Calculated properties

According to HSE06, cubic PbTiO3 has a net magnetic moment μ of 0.00 μB/atom. At the HSE06 level, InGa2AlO6 in Pna21 shows a computed smallest direct band-gap energy Eg,dir of 4.20 eV, a computed SOC-corrected band gap of 4.20 eV, a ρ_calc of 5.88 g/cm3 and an energy relative to the most stable decomposition products of 46 meV per atom. According to r2SCAN, YTa44B90 in C2/m has a ρ_calc of 12.12 g/cm3, an energy relative to the most stable decomposition products of 66 meV per atom, a cohesive energy of 7.43 eV/atom and a Fermi-level density of states of 0.29 per eV per atom. At the HSE06 level, NdZnAsO in P4/nmm (remark: 4f levels left out) shows a computed smallest direct band-gap energy Eg,dir of 1.60 eV. As measured, it has an optical gap of 1.9 eV (roughly, at an unstated temperature, by optical measurement). According to r2SCAN, Sc4GeS2 in Cmcm has a computed VBM–CBM gap of 0.00 eV. At the the study of a defect in DD-RSH-CAM (with r2SCAN+rVV10's lattice and size correction) level, Bi vacancy in Ca4Bi2O in I4/mmm shows a DD-RSH-CAM energy separation between the deepest anion vacancy level and the nearer band edge of 0.43 eV. At the PBEsol level, AcMgGa2 in Pnma shows an average energy of a set of vacancies of 1.66 eV. According to the study of adsorption in BEEF-vdW (on RPBE's structures), CaMgPd (101) in Pnma has a BEEF-vdW ensemble uncertainty in the H adsorption energy of 0.16 eV, a BEEF-vdW ensemble standard deviation of the CO adsorption energy of 0.12 eV and a standard deviation of E_ads(H) − E_ads(CO) over the BEEF-vdW ensemble of 0.22 eV. At the G0W0 with spin-orbit coupling level, ordered Cd0.875Zn0.125Te in F-43m shows a computed VBM–CBM gap of 1.51 eV. According to r2SCAN, ordered Cd0.2Zn0.8O in Cmc21 has a net magnetic moment μ of 0.00 μB/atom. According to r2SCAN+rVV10, CuCrAs2S6 in C2/c has a sliding barrier ΔE_slide of 2.10 meV Å⁻² and an energy barrier for interlayer sliding at the more resistant gap if two exist of 2.10 meV Å⁻². According to G0W0 from r2SCAN (with r2SCAN's spin-orbit coupling added), InGeSe in R-3m has a computed G0W0+SOC direct band gap of 0.78 eV and a computed energy of the minimum direct gap above Eg in G₀W₀ with SO coupling of 0.00 eV. At the r2SCAN level, Ba2Cu2Cd2S5 (100) in C2/m shows a surface formation energy of 0.53 J/m2. At the HSEsol level, Ag16In15AsSe16S16 in C2 shows a cell volume per atom of 25.4 Å^3/atom. According to r2SCAN+rVV10, the (0001) surface of LaHBr2 in P63/mmc has an electron affinity Eea calculated with a semilocal XC functional of 3.19 eV and a semilocal ionization energy of 7.37 eV. According to r2SCAN, RhSi (100) in P21/c has a work function of 5.07 eV.